Q: What does HSE06 give for a V(O)[0] center (site 3 of 4) in monoclinic Al2Si2O7 (P21/c) (44-atom host supercell, chemical potentials taken from the elemental phases) (remark: doubtful: it includes the strain energy of another functional's geometry)?
A: The formation enthalpy is 5.49 eV.

Q: What does LDA give for monoclinic NiCoSi2 (P21)?
A: The calculated E_gap is 0.00 eV.

Task: estimate the r²SCAN+rVV10 result for a neutral Rh-on-Co antisite in SrRhCoSi2 (I-4m2) (25-atom cell).
Answer: N(E) within ~0.4 eV of EF 0.360 states/eV per atom

Task: estimate the HSE06 result for monoclinic HgZnAu4Ge2S8 (Pm) (remark: doubtful: it includes the strain energy of another functional's geometry).
Answer: formation energy referenced to the Pmn21 phases of Au2HgGeS4 and Au2ZnGeS4 3.941 meV/atom

Q: What does r2SCAN give for BaHfN2 (P4/nmm)?
A: The a-axis length is 4.133 angstrom and the c-axis length is 8.389 angstrom.
Experimentally, it has a = 4.128, c = 8.382 Å (powder, diffraction).

Q: What does r2SCAN give for a (10-10)-oriented hexagonal Cu6Y2Ca surface (P6/mmm) (12.5-Å-thick slab) (remark: doubtful)?
A: The N(E) within ~0.2 eV of EF is 0.592 states/eV per atom.

Task: estimate the r²SCAN+D3(BJ) result for ZrTiS2Se2 (Cm).
Answer: E_f -1.56 eV/atom

Task: estimate the GFN1-xTB (tight binding) result for triclinic MoW2TaS8 (P1).
Answer: N(E) within ~0.4 eV of EF 0.333 states/eV per atom

Task: estimate the rev-vdW-DF2 result for rhombohedral MnS2 (R-3m).
Answer: N(E) within ~0.2 eV of EF 0.492 states/eV per atom, spin polarization P close to the Fermi level -17.08 % and largest single-site spin moment (m_max) 2.731 μB
When MnS2 (pyrite, Pa-3) is measured, the ordered moment is 5 μB (for Mn).

Q: What does SOGGA11 give for Zr3S2Te2Se2 (P1) (remark: doubtful: it includes the strain energy of another functional's geometry)?
A: The formation energy referenced to the R3 phases of Zr3S2Se4 and Zr3S2Te4 is -5.829 meV/atom.

Q: What does r2SCAN give for hexagonal PbS (P63/mmc)?
A: The a-axis length is 4.123 angstrom, the c-axis length is 7.335 angstrom, the ρ is 7.358 g/cm3, the average nearest-neighbor distance ⟨dNN⟩ is 3.005 angstrom and the mean S–neighbor distance (6 nearest neighbors) is 3.005 angstrom.
Experiment gives PbS (galena, Fm-3m) a density of 7.58 g/cm³ (specific gravity).

Q: What does rVV10 give for a neutral Sn vacancy (site 5 of 5) in Sn7ZnO8 (Amm2) (32-atom cell, from the pure elements)?
A: The formation enthalpy is 3.31 eV.

Task: estimate the PBEsol+DMFT result for tetragonal AlNi5Se2 (I4/mmm).
Answer: largest lasting magnetic moment of any d shell in the paramagnetic regime 0.080 μB, largest unscreened (instantaneous) d-shell local moment 1.020 μB and ratio of the quasiparticle effective mass to the band mass 1.385

Task: estimate the r²SCAN+D3(BJ) result for a Cd(Mg) center in cubic Ag4MgCa (F-43m) (1 in every 4 substituted) (remark: doubtful: it includes the strain energy of another functional's geometry).
Answer: substitution energy -0.04 eV

Q: What does r²SCAN+rVV10 give for stannite CdAg2GeSe4 (I-42m)?
A: The calculated widest band gap in the vicinity of the Fermi level is 0.279 eV and the calculated energy gap between occupied and unoccupied states is 0.279 eV.

Q: What does PBEsol give for an O(N) center (next to 3 Hf and 3 V) in rhombohedral VTiHf2N4 (R-3m) (doped with 25% oxygen)?
A: The N(E) within ~0.4 eV of EF is 0.500 states/eV per atom, the spin polarization P close to the Fermi level is 12.82 %, the total spin moment per cell is 0.887 μB and the largest single-site spin moment (m_max) is 0.739 μB.